Computed values

GGA-PBEsol run on SrAgGaGe2 [I-4m2] finished: mass density = 6.457 g/cm3, mean nearest-neighbor separation = 2.727 Å, lattice parameter along the a axis = 4.471 Å, c-axis length = 10.56 Å, avg. NN distance at the Ag site (8 neighbors) = 2.899 Å
HSE06 hybrid DFT run on CuCsC2 [P4/mmm] finished: m_e* = 0.49 mₑ
mBEEF run on Nb3TaC2P2 [P3m1] finished: average volume per atom = 13 A^3/atom
HSE06 hybrid DFT run on CuAgZnGeS4 [I-4] finished: calculated minimum direct energy gap = 1.581 eV, hole conductivity effective mass (directional harmonic mean) = 0.433 mₑ
PET-OMAD-S (machine-learned potential) run on ZnCaBaCs2Se4 [Cm] finished: polycrystalline shear modulus in the Voigt-Reuss-Hill approximation = 8.33 GPa, E_Hill = 21.42 GPa, maximum phonon frequency at Γ (simulation cell) = 258.6 cm⁻¹, Cs2BaZn2Se4–Cs2BaCa2Se4 mixing energy (C2/m endmembers as reference) = 7.000 meV/atom, isotropic Poisson ratio (VRH) = 0.286, polycrystalline P-wave velocity = 2.532 km s⁻¹
HSE06 hybrid DFT run on Mo4Nb3Ta [Pmmm], +0.8% strain applied along the [010] axis finished: average volume per atom = 16 A^3/atom
r2SCAN meta-GGA run on NaSrAt3 [P63/mmc], at 3 GPa (remark: without LO-TO splitting) finished: highest phonon wavenumber at q = 0 (without LO–TO splitting) = 193 cm⁻¹
GGA-PBEsol run on AuPd2V [P4/mmm] finished: C13 = 161.7 GPa, C33 = 263.5 GPa, C44 = 78.12 GPa, ħω_p (directional average) = 6.083 eV, ω_p (basal plane) = 6.539 eV, ħω_p,c = 5.050 eV
r2SCAN meta-GGA run on Ru2TiGe [Fm-3m], shear strain of +5.4% between the [110] and [001] directions finished: density of states within about 0.2 eV of the Fermi energy = 0.045 states/eV per atom, energy difference ΔE with respect to the unstrained lattice = 15.76 meV/atom, stress in shear = 6.826 GPa
HSEsol run on L12 Ni3Cr finished: average volume per atom = 11 A^3/atom
r2SCAN meta-GGA run on PbSnSi2O8 [Cmmm], with the lattice vectors of SnGeSi2O8 finished: mean nearest-neighbor separation = 1.775 Å, avg. NN distance at the Pb site (6 neighbors) = 2.045 Å
EAM (force field) run on Cu2Mo [C2/c] finished: bulk modulus = 117 GPa
N12 run on PdRbCsCl4 [Pmmm] finished: polycrystalline shear modulus in the Voigt-Reuss-Hill approximation = 5.92 GPa, E_Hill = 14.93 GPa, isotropic Poisson ratio (VRH) = 0.261, polycrystalline P-wave velocity = 2.430 km s⁻¹, transverse sound velocity v_t of the polycrystalline aggregate = 1.382 km s⁻¹
HSE06 hybrid DFT run on Zn4HgSSe4 [I-4m2] finished: minimum optical phonon frequency ω_min at the Γ point (imaginary modes negative) = 28.37 cm⁻¹
BEEF-vdW run on 2H-SnS2 [P-3m1], -1.6% biaxial strain in the (10-10) plane (remark: without LO-TO splitting) finished: highest phonon wavenumber at q = 0 (without LO–TO splitting) = 333 cm⁻¹; vs experiment: unstrained SnS2 (P-3m1): highest zone-centre phonon = 339 cm⁻¹ (single crystal, room-temperature far-infrared reflectivity)
PBEsol+DMFT run on Zn2Ni2Sr [Fmmm] finished: calculated band gap = 0.0 eV
r2SCAN meta-GGA run on Pt4Ti4GeSi3 [I-42m] (remark: doubtful) finished: m_e* = 0.56 mₑ
GGA-PBEsol run on AlInP2 [P-4m2], (100) biaxial strain, ε = +1.5% (remark: without LO-TO splitting) finished: highest phonon wavenumber at q = 0 (without LO–TO splitting) = 416 cm⁻¹
r²SCAN+SOC run on IrRuY [Imma], (001) biaxial strain, ε = +3% finished: density of states within about 0.2 eV of the Fermi energy = 0.992 states/eV per atom, energy difference ΔE with respect to the unstrained lattice = 20.06 meV/atom, average in-plane normal stress (+ tensile, − compressive) = 5.849 GPa
GW (G0W0 from HSE06) run on Zn5Se3STe [Cm], +2% biaxial strain in the (001) plane finished: calculated band gap = 2.6 eV
DFT-LDA run on NbSi [Pnma] (remark: doubtful: it includes the strain energy of another functional's geometry) finished: formation enthalpy = -0.6 eV atom⁻¹
r2SCAN meta-GGA run on SnZrTe4 [P2/m] (remark: doubtful) finished: density of states within about 0.2 eV of the Fermi energy = 0.339 states/eV per atom
r2SCAN meta-GGA run on Li2SrSiTe4 [I-42m], (001) biaxial strain, ε = +1.6% finished: average volume per atom = 31 A^3/atom
GGA-PBEsol run on SrHgF4 [P4/mmm] finished: minimum optical phonon frequency ω_min at the Γ point (imaginary modes negative) = 83.20 cm⁻¹, ε_∞ (isotropic average) = 2.912, strong-absorption edge at α = 10 × 10⁴ cm⁻¹ = 3.840 eV, reflectance at 589 nm = 7.826 %, n at 589 nm = 1.777, optical extinction coefficient at a wavelength of 589 nm = 0.000
r2SCAN meta-GGA run on GaNiPdBa [R3m] finished: lattice parameter along the a axis = 4.312 Å, c-axis length = 16.68 Å, mass density = 6.902 g/cm3, mean nearest-neighbor separation = 2.666 Å
vdW-DF-C09 run on HfZr2N3 [Immm] finished: average volume per atom = 12 A^3/atom
r2SCAN meta-GGA run on HgSn3Pb2Se6 [Cm] finished: minimum optical phonon frequency ω_min at the Γ point (imaginary modes negative) = 31.42 cm⁻¹
PET-OMAD-S (machine-learned potential) run on In3Al2P5 [I-4m2] finished: C44 = 45.13 GPa, isotropic Poisson ratio (VRH) = 0.294, Vickers hardness (empirical model) = 5.189 GPa, polycrystalline P-wave velocity = 5.468 km s⁻¹, transverse sound velocity v_t of the polycrystalline aggregate = 2.952 km s⁻¹, Debye temperature from elastic wave velocities = 343.5 K
GGA-PBEsol run on W5Mo [P-3m1] finished: average volume per atom = 16 A^3/atom
LAK run on Ba2H3Cl [P-3m1] (remark: doubtful) finished: hole conductivity effective mass (directional harmonic mean) = 0.484 mₑ
HISS run on IrCaN [P4_2/mmc] (remark: doubtful: it relaxed to a cell whose proportions differ from the given one's by over 8%) finished: minimum optical phonon frequency ω_min at the Γ point (imaginary modes negative) = 66.28 cm⁻¹
GGA-PBEsol run on AuNb2C [R-3m], (10-10) biaxial strain, ε = +1% finished: minimum optical phonon frequency ω_min at the Γ point (imaginary modes negative) = 74.01 cm⁻¹